When Mo3Se2S4 (P1, triclinic) is calculated with PBE+D3(BJ), the formation enthalpy is -0.90 eV atom⁻¹.

We ran PBEsol on Zn_i (q = 0) in Zn3S2Se (P3m1, trigonal) (36-atom cell, from the pure elements) and found that its formation enthalpy is 2.95 eV.

When the (110) surface of Co2NiGe (Fm-3m) (4.0 Å film) is calculated with PBEsol (remark: doubtful), the DOS near E_F (about ±0.2 eV) is 1.215 states/eV per atom.

We ran r2SCAN on TiCu2Al(110) surface (P4mm, tetragonal) (6.2 Å film) and found that its E_surf is 1.72 J/m².

We ran PBEsol on NiAl(001) surface (P213, cubic) (11.6 Å film) and found that its DOS near E_F (about ±0.2 eV) is 0.333 states/eV per atom.

We ran PBE on Cu6SeS5 (P3m1) and found that its DOS near E_F (about ±0.4 eV) is 0.349 states/eV per atom.

We ran LDA on Sn substituting for Al (4-fold site) in InAl3C3 (P-6m2) (8.33% Sn) and found that its DOS near E_F (about ±0.4 eV) is 0.221 states/eV per atom.

When Rb_i (q = 0) in RbNbO3 (P4mm, tetragonal) (30-atom cell, from the pure elements) is calculated with PBE, the formation enthalpy is 3.02 eV.

We ran PBEsol on a (001) film of HfTa2Si6 (about 13 Å thick ({0001} on the underlying hexagonal axes), with V for the outermost Si) and found that its work function φ is 5.10 eV.

When the (010) surface of CdZnSb3I (Cc) (5.0 Å film) is calculated with PBE (remark: doubtful: it includes the strain energy of another functional's geometry), the E_surf is 0.30 J/m².

We ran r2SCAN on TaPbSe2 (P-6m2, hexagonal) and found that its a is 3.467 Å and its unit cell dimension c is 9.409 Å. When it is measured, a = 3.44, c = 9.35 Å (diffraction).

We ran LDA on P_Si (next to 2 C) in GeSi3C3Sn (Cm, monoclinic) (16.7% P) and found that its DOS near E_F (about ±0.4 eV) is 0.142 states/eV per atom.

We ran r2SCAN+D3(BJ)-ATM on the (110) surface of KF (Fm-3m) (3.8 Å film) and found that its electron affinity χ is 0.49 eV.

We ran PBEsol on H substituting for O in K2NiO2 (I4/mmm) (under -1% of biaxial strain in the (001) plane, 1 in 10) and found that its computed widest DOS gap near the Fermi level E_F is 0.389 eV and its computed gap between the highest occupied and lowest unoccupied levels is 0.000 eV.

We ran PBE on BaSn(001) surface (Cmcm, orthorhombic) (7.1 Å film) and found that its E_surf is 0.51 J/m².

When TaMoN2 (P63/mmc, hexagonal) is calculated with PET-OMAD-S (machine-learned potential), the formation enthalpy is -0.97 eV atom⁻¹.

When CuBiTeSe (Pmc21, orthorhombic) is calculated with PBE, the cell volume per atom is 29.3 Å³/atom.

When Si5C3 (P-43m, cubic) is calculated with rSCAN, the computed E_g is 0.00 eV.

We ran PW91 on ferroelectric LiNbO3(11-20) surface (R3c, rhombohedral) (10.4 Å film) (remark: doubtful: it includes the strain energy of another functional's geometry) and found that its E_surf is 0.94 J/m².

When beta-Y2Si2O7(110) surface (C2/m, monoclinic) (5.4 Å film) is calculated with PBEsol, the average nearest-neighbor distance is 1.736 Å, the slab thickness between the outermost nuclei is 4.146 Å and the min. internuclear distance is 1.625 Å.

When ordered W0.5Mo0.5(010) surface (Cmme, orthorhombic) (8.9 Å film) is calculated with PBEsol, the E_surf is 3.33 J/m².

We ran SCAN on Zr6CN5 (C2/m) (remark: doubtful: it includes the strain energy of another functional's geometry) and found that its formation enthalpy is -1.87 eV atom⁻¹.

We ran EAM (force field) on the (110) surface of Fe3Ni2 (C2/m) (7.5 Å film) and found that its E_surf is 1.79 J/m².

We ran PBE+D3(BJ) on a sheet of GaTeCl (Pnnm, orthorhombic) (1 layer) and found that its formation enthalpy is -0.69 eV atom⁻¹.

We ran LDA on the (111) surface of K2S (Fm-3m) (4.3 Å film) and found that its ionization potential (IP) is 2.92 eV.

When a sheet of ZrTaS2Se2 (Pm, monoclinic) (2 layers) is calculated with r2SCAN+D3(BJ) (remark: doubtful), the DOS near E_F (about ±0.2 eV) is 0.397 states/eV per atom.

When the (110) surface of InSn (P4/mmm) (7.0 Å film) is calculated with PBEsol, the work function φ is 4.07 eV.

When Sn_Bi in BiRuO3 (R3c, rhombohedral) (1 in 6) is calculated with LDA (remark: doubtful), the DOS near E_F (about ±0.4 eV) is 0.548 states/eV per atom.

When Hf2ZrNbO8 (C222, orthorhombic) is calculated with LDA, the cell volume per atom is 13.4 Å³/atom.

We ran PBE on Re substituting for W in W2B (I4/mcm) (under -2% of biaxial strain in the (001) plane, 6.25% Re) and found that its DOS near E_F (about ±0.4 eV) is 0.555 states/eV per atom.

When a (100) film of NaHS (about 11 Å thick (on the ordered crystal's own axes), with Ag for the outermost Na) is calculated with PBEsol, the separation of the outermost nuclei along the surface normal is 9.352 Å and the first-neighbor distance from a substitutional site to the film's host atoms is 2.453 Å.

We ran RPBE on a (001) film of MnP (about 9 Å thick, with B for the outermost P) and found that its work function φ is 4.44 eV.